rock-salt CsBr, at 3 GPa by PBE => static dielectric constant 5 [observed: CsBr (Pm-3m) at ambient pressure: static permittivity = 6.66 (290 K)]
MgZnO2 in R3m, +2.4% biaxial strain in the (0001) plane, other dimensions held by r2SCAN => static dielectric constant 8
N2 Sr2 Zn1 in I4/mmm, no. 139, (100)-plane biaxial strain: +1% by PBEsol (remark: doubtful) => static dielectric constant 18
NiAs-type MgTe in P63/mmc, no. 194 by revPBE => static dielectric constant 22 [observed: MgTe (β, wurtzite, P63mc): static permittivity = 6.1]
Al4 As2 P1 Sb1 in Pmm2, no. 25, uniaxial strain ε = +0.8% along [100] by PBEsol (remark: doubtful) => static dielectric constant 12
AlNbO4 in Pbcn by r2SCAN => static dielectric constant 78 [observed: AlNbO4 (C2/m): static permittivity = 12 (ceramic, microwave frequency)]
Ag3 Br2 Cl1 in P-3m1, no. 164 by r2SCAN => static dielectric constant 12
CdBeSSe in P3m1 by PBE (remark: doubtful) => static dielectric constant 11
ScGaAl2N4 in P3m1 by PBEsol => static dielectric constant 11
GeSiS4 in I-4 by PBEsol => static dielectric constant 9
marcasite FeS2 in Pnnm, +2% biaxial strain in the (001) plane by LDA (remark: doubtful) => static dielectric constant 29 [observed: unstrained FeS2 (Pa-3): static permittivity = 24.11]
gamma-P3N5 in Imm2, no. 44, (001)-plane biaxial strain: -2.4% by PBEsol => static dielectric constant 10 [observed: P3N5 (amorphous): static permittivity = 4.4 (film, 298 K, plasma-deposited, independent of frequency)]
Ag3 Nb1 Se4 in P-43m, no. 215 by PBE => static dielectric constant 6
ordered Ge1.5Si1.5N4 in C2, no. 5, uniaxial strain ε = +2.4% along [001] by PBEsol => static dielectric constant 11
SrTiN2 in P4/nmm, at 15 GPa by PBEsol (remark: doubtful) => static dielectric constant 28
ordered MgS0.5Se0.5 in P-4m2, no. 115, uniaxial strain ε = +1% along [110] by PBEsol => static dielectric constant 7
Ba2 Cs1 I2 P1 in P-6m2, no. 187 by LDA (remark: doubtful: differences from other cells or methods may come from unequal k-meshes, smearings or other settings) => static dielectric constant 11
Bi3 Li2 Na1 S6 in C2/m, no. 12, (010)-plane biaxial strain: -1.5% by PBE => static dielectric constant 152
PbSb2O6-type SrSb2O6 in P-31m, no. 162 by r2SCAN => static dielectric constant 9
Be1 S2 Zn1 in P3m1, no. 156, (0001)-plane biaxial strain: +1.5% by PBE => static dielectric constant 9
Ge1 N2 O1 Si1 in Cc, no. 9, uniaxial strain ε = -2% along [010] by PBEsol => static dielectric constant 7
ScHf2TaO8 in I-4, +1% biaxial strain in the (001) plane by PBEsol => static dielectric constant 76
Cd1 Mg5 Se6 in P3m1, no. 156 by PBEsol => static dielectric constant 8
rock-salt CaSe by PBE => static dielectric constant 13 [observed: static permittivity = 7.8]